Calculations on the (11-20) surface of InAlAsSb in R3m (8.6 Å film) with DFT (PBE) yield an E<sub>vac</sub> − E<sub>CBM</sub> of 4.00 eV.
Calculations on MoSiC<sub>2</sub>(11-20) in P3m1 (6.2 Å film) with vdW-DF yield a theoretical bandgap of 0.00 eV.
Calculations on vanadium incorporated on the Mo sublattice in MoCrC<sub>2</sub> in P6<sub>3</sub>/mmc (1 in 8) with DFT (PBEsol) yield a length of lattice vector a of 2.788 Å, a unit cell dimension c of 10.84 Å, an average of the 6 shortest interatomic distances from the doping site of 2.144 Å and a volumetric strain based on volume per atom of -0.856 %.
With DFT (PBEsol), we obtain for Sn incorporated on the P sublattice (site 4 of 6) in ordered In<sub>0.5</sub>Ga<sub>0.5</sub>P in Pm (1 in 12) a length of lattice vector a of 7.031 Å, a unit-cell edge length b of 3.979 Å, a unit cell dimension c of 9.992 Å, an average of the 4 shortest interatomic distances from the doping site of 2.622 Å and a volumetric strain based on volume per atom of 2.738 %.
Calculations on BaZnAsF(100) in P4/nmm (8.4 Å film) with HSE06@PBE yield an E<sub>vac</sub> − E<sub>CBM</sub> of 2.32 eV.
With DFT (PBEsol), we obtain for a 2D form of ordered Mo<sub>0.75</sub>W<sub>0.25</sub>STe (remark: doubtful) an E<sub>vac</sub> − E<sub>CBM</sub> of 4.83 eV.
Calculations on the (111) surface of L12 MnPt3 in Pm-3m (4.5 Å film) with r2SCAN meta-GGA (remark: doubtful) yield a net spin moment of 1.30 μB/atom.
Calculations on strontium disulfide in I4/mcm with WC yield a theoretical width of the largest electronic gap close to E<sub>F</sub> of 1.213 eV and a theoretical HOMO-LUMO gap of 1.213 eV. In experiments on SrS2 (C2/c), the band gap is 2.47 eV (nanostructure, diffuse reflectance).
With r2SCAN+rVV10, we obtain for VPBr in P6<sub>3</sub>mc a net spin moment of 0.24 μB/atom.
With PET-OMat-S (machine-learned potential), we obtain for Hf<sub>3</sub>MoN<sub>4</sub> in Pmn2<sub>1</sub> an atomic volume of 11.4 Å3/atom.
With DFT-LDA, we obtain for Zn incorporated on the Ag sublattice in Ti<sub>2</sub>Ag in I4/mmm (1 in 9) an average DOS within approximately ±0.4 eV of the Fermi level of 0.811 states/eV per atom.
With DFT (PBEsol), we obtain for RuSi<sub>2</sub> in Fm-3m an atomic volume of 14.9 Å3/atom.
With DFT (PBEsol), we obtain for Fe<sub>3</sub>Co<sub>2</sub>Ni<sub>7</sub> in P2/m an atomic volume of 10.6 Å3/atom.
Calculations on Nb3Cd in Pm-3n with DFT (PBEsol) yield an average DOS within approximately ±0.4 eV of the Fermi level of 1.317 states/eV per atom.
Calculations on a neutral missing Si atom in titanium orthosilicate in P-6m2 (36-atom cell, from the pure elements) with DFT (PBEsol) (remark: doubtful: it includes the strain energy of another functional's geometry) yield a formation energy E<sub>f</sub> of 16.70 eV.
Calculations on a 2D form of TaSeS in R3m (2 layers) with PBE+D3(BJ) yield an average DOS within approximately ±0.2 eV of the Fermi level of 0.665 states/eV per atom.
With DFT-LDA, we obtain for the (100) surface of WMoN2 in Imm2 (7.1 Å film) a work function Φ of 4.46 eV.
Calculations on SrZn<sub>2</sub>Ag in P4/mmm with PBE+D3 yield an average DOS within approximately ±0.2 eV of the Fermi level of 0.530 states/eV per atom and an average electron speed at the Fermi level of 5.204 10⁵ m/s.
With HSE06@PBE, we obtain for WMoTe4 in Pmma a theoretical min. direct gap of 1.284 eV.
Calculations on a (11-20) film of VB2 (about 8 Å thick, with Mo for the outermost V) with DFT (PBE) yield an average DOS within approximately ±0.2 eV of the Fermi level of 0.429 states/eV per atom.
Calculations on TaMoN<sub>2</sub> in P3m1 with DFT (PBEsol) yield an average DOS within approximately ±0.4 eV of the Fermi level of 0.321 states/eV per atom.
Calculations on ferroelectric orthorhombic hafnium oxide(100) (10.5 Å film) with HSE06@PBE yield a theoretical bandgap of 5.96 eV. When bulk HfO2 (amorphous) is measured, the band gap is 5.7 eV (electron energy loss spectroscopy).
Calculations on PbSn3O8 in Cmmm with DFT (PBEsol) (remark: without LO-TO splitting) yield an ω<sub>max</sub>(Γ) of 711 1/cm.
With PET-OMat-S (machine-learned potential), we obtain for a neutral N vacancy in nitratine (NaNO3) in R-3c (40-atom cell, from the pure elements) a formation energy E<sub>f</sub> of 2.85 eV.
Calculations on HfNb<sub>2</sub>CN<sub>2</sub>(010) in Imm2 (8.8 Å film) with DFT (PBEsol) yield an average DOS within approximately ±0.2 eV of the Fermi level of 0.383 states/eV per atom.
Calculations on TlSe-type thallium indium diselenide with LDA (VWN) yield a theoretical bandgap of 0.34 eV. Experimentally, it has a band gap of 1.2 eV (indirect).
Calculations on GeSi<sub>3</sub>C(010) in Cm (7.1 Å film) with DFT (PBE) (remark: doubtful: the gap is so narrow that the bands may be crossed or inverted) yield a theoretical min. direct gap of 0.261 eV.
Calculations on rock salt hafnium nitride(001) in Fm-3m (9.0 Å film) with DFT (PBEsol) yield an E<sub>surf</sub> of 1.77 J m⁻².
With DFT (PBEsol), we obtain for rock salt rubidium chloride(001) in Fm-3m (6.5 Å film) an ionization potential (IP) of 6.04 eV.
Calculations on Ge<sub>2</sub>SiC(11-20) in R3m (7.1 Å film) with DFT-LDA yield an E<sub>surf</sub> of 1.02 J m⁻².
With DFT (PBE), we obtain for Cu substituting for Mg in CdMg2O3 in I-4m2 (10% Cu) a total spin magnetic moment of the cell of 0.999 Bohr magnetons and a maximum spin magnetic moment on a single atom of 0.581 Bohr magnetons.
With PBE+D3(BJ), we obtain for a 2D form of BiSbTe<sub>3</sub> a theoretical width of the largest electronic gap close to E<sub>F</sub> of 0.960 eV and a theoretical HOMO-LUMO gap of 0.960 eV.